compound; space group; method; result; lab value
SnZnS2; R-3m; PET-OMat-S (machine-learned potential); "elastic tensor component C44 22.21 GPa; Hill-averaged Poisson ratio 0.391; longitudinal sound velocity v_l (polycrystalline) 4.157 km s⁻¹; transverse acoustic velocity v_T in polycrystalline form 1.759 km s⁻¹; Debye temperature (elastic) 215.9 K"; -
Sn2GeSiO6; R3; MACE-MPA-0 (machine-learned potential); "elastic tensor component C44 7.16 GPa; Hill-averaged Poisson ratio 0.284"; -
Li4PCl; R-3m; PET-OMat-S (machine-learned potential); elastic tensor component C44 9.60 GPa; -
ordered Mg0.4Zn0.6O; I-4m2; MACE-MPA-0+D3(BJ) (machine-learned potential); elastic tensor component C44 69.48 GPa; -
gallium(III) nitride; -; PET-MAD-S 1.6 (machine-learned potential); "elastic tensor component C44 93.92 GPa; Hill-averaged Poisson ratio 0.257; empirically estimated Vickers hardness 16.55 GPa; longitudinal sound velocity v_l (polycrystalline) 7.401 km s⁻¹; transverse acoustic velocity v_T in polycrystalline form 4.234 km s⁻¹; Debye temperature (elastic) 622.8 K"; C44 105 GPa (wurtzite), Poisson's ratio 0.23 (biaxial strain, survey of literature data, x-ray lattice strain), Vickers hardness 12 GPa (wurtzite, single crystal, 2 N load, average, as-grown, Vickers indentation), longitudinal speed of sound 7.799 km/s (single crystal, average of measured single-crystal elastic constants), transverse speed of sound 4.44 km/s (from the single-crystal elastic constants), Debye temperature 600 K (wurtzite)
ordered In0.5Al1.5O3; R3; SevenNet-0 (machine-learned potential); "elastic tensor component C44 84.48 GPa; Hill-averaged Poisson ratio 0.287; longitudinal sound velocity v_l (polycrystalline) 8.047 km s⁻¹; transverse acoustic velocity v_T in polycrystalline form 4.397 km s⁻¹; Debye temperature (elastic) 684.3 K"; -
rock-salt TiC; Fm-3m; DFT-PBEsol; "elastic tensor component C44 174.4 GPa; Hill-averaged Poisson ratio 0.211; longitudinal sound velocity v_l (polycrystalline) 10.19 km s⁻¹; transverse acoustic velocity v_T in polycrystalline form 6.162 km s⁻¹; Debye temperature (elastic) 944.3 K"; C44 175 GPa (NaCl structure), Poisson's ratio 0.191 (NaCl type, 293 K), longitudinal speed of sound 10.09 km/s (ceramic, 96% dense, pulse-echo ultrasonic), transverse speed of sound 6.1 km/s (ceramic, 96% dense, pulse-echo ultrasonic), Debye temperature 935 K (300 K)
AlGa2N3; P3m1; SevenNet-0 (machine-learned potential); "elastic tensor component C44 78.79 GPa; Hill-averaged Poisson ratio 0.289; empirically estimated Vickers hardness 13.90 GPa; longitudinal sound velocity v_l (polycrystalline) 7.818 km s⁻¹; transverse acoustic velocity v_T in polycrystalline form 4.258 km s⁻¹; Debye temperature (elastic) 629.0 K"; -
B2 RuAl; Pm-3m; DFT-PBE; "elastic tensor component C44 125.9 GPa; Hill-averaged Poisson ratio 0.276; longitudinal sound velocity v_l (polycrystalline) 6.671 km s⁻¹; transverse acoustic velocity v_T in polycrystalline form 3.713 km s⁻¹; Debye temperature (elastic) 516.4 K"; Poisson's ratio 0.28 (polycrystal, experimental column of Table 8)
InGaAl2O6; R3; MACE-MPA-0+D3(BJ) (machine-learned potential); "elastic tensor component C44 93.67 GPa; Hill-averaged Poisson ratio 0.290; longitudinal sound velocity v_l (polycrystalline) 7.786 km s⁻¹; transverse acoustic velocity v_T in polycrystalline form 4.233 km s⁻¹; Debye temperature (elastic) 655.5 K"; -
GaInSc2O6; R3; MACE-MPA-0 (machine-learned potential); "elastic tensor component C44 70.76 GPa; Hill-averaged Poisson ratio 0.309; longitudinal sound velocity v_l (polycrystalline) 7.109 km s⁻¹; transverse acoustic velocity v_T in polycrystalline form 3.734 km s⁻¹; Debye temperature (elastic) 545.9 K"; -
CoAg; P-6m2; MACE-MPA-0 (machine-learned potential); "elastic tensor component C44 34.65 GPa; Hill-averaged Poisson ratio 0.343; longitudinal sound velocity v_l (polycrystalline) 4.583 km s⁻¹; transverse acoustic velocity v_T in polycrystalline form 2.240 km s⁻¹; Debye temperature (elastic) 305.7 K"; -